Simulation summary

We ran r2SCAN meta-GGA on Rh3Ru [Pm-3m, cubic] and found that its volume is 13.7 Å^3/atom. We ran r2SCAN meta-GGA on rock-salt NbC [Fm-3m] (at 1.5 GPa) and found that its theoretical band gap Eg is 0.00 eV. Experiment gives NbC (NaCl type, Fm-3m) at ambient pressure a band gap of 0 eV (a metal, no gap). We ran DFT (PBEsol) on AsGa3P2 [I-4m2, tetragonal] and found that its lattice parameter along the a axis is 3.900 angstrom, its cell length c is 16.51 angstrom, its ρ is 4.577 g/cm^3 and its average nearest-neighbor distance is 2.377 angstrom. When B20 AlPt [P2_13, cubic] is calculated with PET-OMAD-S (machine-learned potential), the volume is 14.4 Å^3/atom. We ran DFT (PBE) on 3R-CuLaO2 and found that its conduction-band effective mass is 0.80 m₀. When C54 titanium disilicide [Fddd, orthorhombic] (uniaxially strained by +0.75% along [010]) is calculated with DFT (PBEsol), the lattice parameter along the a axis is 4.759 angstrom, the b is 8.243 angstrom, the cell length c is 8.494 angstrom, the ρ is 4.148 g/cm^3, the average nearest-neighbor distance is 2.523 angstrom and the shortest Ti–neighbor distance in the first coordination shell is 2.536 angstrom. As measured, TiSi2 (Fddd) has a = 4.8, b = 8.27, c = 8.55 Å (quoted from Rosenkranz and Frommeyer, on the paper's own axes). As measured, unstrained TiSi2 (orthorhombic, Fddd) has a density of 3.9 g/cm³. We ran DFT (PBE) on LiF [Fm-3m] (remark: without LO-TO splitting) and found that its highest Γ-point phonon frequency is 283 cm^-1. In experiments on it, the highest zone-centre phonon is 305.2 cm⁻¹. When 2H-stannic sulfide is calculated with r²SCAN+D3(BJ), the conduction-band effective mass is 0.43 m₀. We ran PET-MAD-S 1.6 (machine-learned potential) on BeSeTeZn [R3m, rhombohedral] (-3% (0001) biaxial strain) and found that its volume is 21.6 Å^3/atom. When B1 calcium monoselenide is calculated with AM05, the conduction-band effective mass is 0.38 m₀. When CaSTe4 [Cmcm, orthorhombic] is calculated with r2SCAN meta-GGA, the volume is 36.9 Å^3/atom. We ran revPBE on Nb2W3 [I4/mmm, tetragonal] and found that its electronic density of states near the Fermi level (within about 0.2 eV) is 0.532 states/eV per atom. When zinc-blende SnC [F-43m] is calculated with DFT (PBE), the volume is 16.5 Å^3/atom. When L1₁-ordered CuPt is calculated with r2SCAN meta-GGA, the volume is 13.6 Å^3/atom. We ran r2SCAN meta-GGA on C2NbSi [P-4m2, tetragonal] and found that its volume is 12.4 Å^3/atom. When zinc-blende AlAs [F-43m] is calculated with DFT (PBEsol), the volume is 22.9 Å^3/atom. Experiment gives it a volume of 22.67 Å³/atom (diffraction).